Simulation summary

We ran SCAN on Al3 Sb1 Te2 (I4/mmm) and found that its density of states within about 0.4 eV of the Fermi energy is 0.288 states/eV per atom. When Ge1 Sc1 Ti1 (P4/nmm) is calculated with LDA, the density of states within about 0.4 eV of the Fermi energy is 0.914 states/eV per atom. When Fe1 Sc1 Se1 Si1 (C2/m) ((2+2) SL) is calculated with BEEF-vdW, the density of states within about 0.4 eV of the Fermi energy is 0.518 states/eV per atom, the spin polarisation of the electronic states near the Fermi level is -49.67 % and the max. atomic spin moment ms is 2.730 μB. We ran GGA-PBEsol on CrFeCoRu (Pmm2) (2 + 2 superlattice) (remark: doubtful) and found that its density of states within about 0.4 eV of the Fermi energy is 1.191 states/eV per atom, its spin polarisation of the electronic states near the Fermi level is 9.26 % and its max. atomic spin moment ms is 1.747 μB. When Ag2 Cu2 Ga1 In1 Sc2 (P-4m2) ((3+3) SL) is calculated with v2-sregTM, the density of states within about 0.4 eV of the Fermi energy is 0.368 states/eV per atom. We ran TM on As2 Ba1 Zr1 (P6_3/mmc) and found that its density of states within about 0.4 eV of the Fermi energy is 0.224 states/eV per atom. We ran LAK on Co2 Ir1 Pt1 Zr8 (P422) ((1+1) SL) and found that its density of states within about 0.4 eV of the Fermi energy is 1.108 states/eV per atom. When TaV2 (Fd-3m) is measured, the shear modulus is 47.8 GPa (10 K, resonant ultrasound spectroscopy). When TaV2 (alloy, Im-3m) is measured, the Young's modulus is 143.8 GPa (295 K, resonant ultrasound spectroscopy). When C15 TaV2 (Fd-3m) is calculated with r²SCAN, the density of states within about 0.4 eV of the Fermi energy is 1.393 states/eV per atom, the Hill shear modulus is 33.79 GPa, the Young's modulus (Voigt–Reuss–Hill average) is 96.15 GPa, the single-crystal elastic constant C11 is 267.2 GPa, the single-crystal elastic constant C12 is 177.2 GPa and the single-crystal elastic constant C44 is 27.85 GPa. We ran WC on Cu1 Ni3 Rh1 Ta1 (R3m) and found that its density of states within about 0.4 eV of the Fermi energy is 0.994 states/eV per atom. When CoNiSi2 (P21/m) (1 + 1 superlattice) is calculated with HSEsol, the density of states within about 0.4 eV of the Fermi energy is 0.186 states/eV per atom. We ran PBEsol+SOC on Ga1 Ti2 Zn3 (R-3m) and found that its density of states within about 0.4 eV of the Fermi energy is 0.794 states/eV per atom, its max. atomic spin moment ms is 0.516 μB and its max. abs. orbital moment on a single atom is 0.012 μB. When Cu3Au-type VIr3 is calculated with WC, the density of states within about 0.4 eV of the Fermi energy is 0.682 states/eV per atom.